| crystal | space group | case | functional | remark | volume [Å³ per atom] | experimental value |
|---|---|---|---|---|---|---|
| C22H24Te4 | P-1 | - | HSE06+D3(BJ) | doubtful: the cell isn't fully relaxed | 11.1 | - |
| Tl2Ni3Se4 | Fmmm | - | SevenNet-0 (machine-learned potential) | doubtful: it relaxed to a cell whose proportions differ from the given one's by over 8% | 21.9 | - |
| CoPt3Ni2Si3 | Imm2 | - | r²SCAN | - | 13.4 | - |
| Nb8Co4SnSb3 | Cm | - | GGA-PBEsol | - | 17.1 | - |
| Rb3TaS4 | I-43m | - | PET-OMat-S (machine-learned potential) | - | 34.2 | - |
| Pt5Ag | P4/mmm | - | PET-OMAD-S (machine-learned potential) | - | 15.2 | - |
| NiAl2S4 | C2/m | - | GGA-PBEsol | - | 15.9 | - |
| Tm2PdPtBi2 | P-4m2 | - | PET-OMat-S (machine-learned potential) | - | 24.9 | - |
| TaNi7 | P-6m2 | - | GGA-PBEsol | - | 11.2 | - |
| Ta4VMn5 | P4/mmm | +1% biaxial strain in the (001) plane | PET-OMat-S (machine-learned potential) | - | 14.1 | - |
| r-BN | - | at 1.5 GPa | optB88-vdW | - | 8.6 | BN (F-43m) at ambient pressure: volume = 5.91 Å³/atom (diffraction) |
| Sr2FeCrSe6 | Fm-3m | - | AM05 | - | 23.2 | - |
| ordered Ta0.5Nb0.5 | Pmm2 | - | HSE | - | 18.0 | - |
| Pb7STe6 | R-3m | - | PET-OMAD-S (machine-learned potential) | - | 32.2 | - |
| Ti4Co3IrAs4 | P-43m | - | LDA+U | - | 14.3 | - |
| ordered Rb2MgSn0.5Si0.5 | Amm2 | - | LAK | - | 40.8 | - |